Computed values

At the SevenNet-l3i5 (machine-learned potential) level, Mn3Ga (No. 223) (remark: not the ground state) shows an atomic volume of 11.7 Å^3/atom. At the MACE-MPA-0 (machine-learned potential) level, SnGe2SiO8 (No. 44) shows a min. optical phonon freq. at Γ (imag. as negative) of 130.5 cm-1. At the PBEsol level, δ-Pd2Al3 (P-3m1) shows a density of states within about 0.2 eV of the Fermi energy of 0.230 states/eV per atom. At the LDA level, CoNiSi4 (P4/mmm) (remark: without LO-TO splitting) shows an ω_max(Γ) of 442 cm-1. According to PBEsol, ordered Ge0.75Si0.25O2 (No. 148) (+2.4% (0001) biaxial strain, out-of-plane dimension fixed) (remark: without LO-TO splitting) has an ω_max(Γ) of 694 cm-1. According to LDA (VWN), calomel (mercurous chloride) has an electron effective mass of 0.57 m_e. At the PBEsol level, zinc-blende aluminum phosphide (+1.6% strain along [110], no Poisson relaxation) (remark: without LO-TO splitting) shows an ω_max(Γ) of 429 cm-1. In the lab, unstrained AlP (F-43m) shows a zone-centre TO phonon of 54.6 meV (300 K). At the PBEsol level, TiIn (No. 123) (at the lattice parameters of TiAl) shows a min. optical phonon freq. at Γ (imag. as negative) of 218.7 cm-1. According to r2SCAN+rVV10, SiSbCl (P3m1) (remark: doubtful) has a density of states within about 0.2 eV of the Fermi energy of 0.197 states/eV per atom. At the PBEsol level, Ti2Ta2NbCo5 (No. 123) shows a mass density of 10.66 g/cm^3, a mean distance to the closest neighbouring atom of 2.557 Å, an a of 2.808 Å, a length of lattice vector c of 16.70 Å and an average first-shell bond length around the Co site of 2.726 Å. At the PET-OMAD-S (machine-learned potential) level, PbCdSe2 (No. 156) shows an enthalpy of formation of -0.40 eV/atom. At the MACE-MPA-0 (machine-learned potential) level, Mn2PtZn (P4mm) (remark: not the ground state; doubtful: it relaxed to a cell whose proportions differ from the given one's by over 8%) shows a compression modulus of 113 GPa. At the SevenNet-l3i5+D3(BJ) (machine-learned potential) level, HfZr2TiO8 (No. 121) (uniaxially strained by +3% along [100]) shows an atomic volume of 11.2 Å^3/atom. According to LDA, ZrWS3Te (No. 156) has a density of states within about 0.2 eV of the Fermi energy of 0.608 states/eV per atom. According to r2SCAN, KRbCd2O3 (R-3m) has an atomic volume of 27.5 Å^3/atom. At the r2SCAN level, a freestanding sheet of bismuth sulfide (Bi2S3) (at the lattice parameters of Bi2Se3) shows an electron effective mass of 0.16 m_e. According to PET-OMat-S (machine-learned potential), ordered Ta0.5Nb0.5O2 (No. 14) has an atomic volume of 12.2 Å^3/atom. According to PET-MAD-S 1.6+D3(BJ) (machine-learned potential), Al4PAs2Sb (No. 38) has a compression modulus of 67 GPa. According to LDA, LaYCo4Au4As4 (No. 6) has a density of states within about 0.4 eV of the Fermi energy of 0.784 states/eV per atom and a maximum site-projected spin moment of 0.001 Bohr magnetons. At the PBEsol level, NbN (Fm-3m) shows a Debye temperature (elastic) of 625.3 K, an elastic constant C11 of 517.1 GPa, an elastic constant C12 of 331.1 GPa, an elastic constant C13 of 158.8 GPa, an elastic constant C33 of 692.5 GPa and an elastic constant C44 of 87.94 GPa. In experiments on it, the Debye temperature is 363 K (calorimetric, heat capacity), the C11 is 608 GPa (295 K, neutron scattering), the C12 is 134 GPa (295 K, neutron scattering) and the C44 is 117 GPa (295 K, neutron scattering). According to PBEsol, thortveitite-type magnesium pyroarsenate (No. 12) (uniaxially strained by +0.8% along [100]) has a min. optical phonon freq. at Γ (imag. as negative) of -90.63 cm-1, an average electronic part of the relative permittivity of 3.248 and a directionally averaged long-wavelength refractive index of 1.802. At the MACE-MPA-0 (machine-learned potential) level, CaZn3O4 (No. 160) (remark: doubtful: the cell is unstable against strain in DFT) shows an elastic constant C11 of 147.0 GPa, an elastic constant C12 of 90.43 GPa, an elastic constant C13 of 68.73 GPa, an elastic constant C33 of 177.3 GPa and an elastic constant C44 of -11.08 GPa. According to PBE, SnGe2Se3 (C2/m) (+0.75% biaxial strain in the (010) plane) has an a of 21.44 Å, a unit-cell edge length b of 4.079 Å, a length of lattice vector c of 7.189 Å, a mass density of 5.609 g/cm^3, a mean distance to the closest neighbouring atom of 2.833 Å and a distance from tin to the closest atom in its first coordination shell of 2.912 Å. At the PBE+U level, V3Cu3O8 (R-3m) shows an a of 5.978 Å and a length of lattice vector c of 14.77 Å.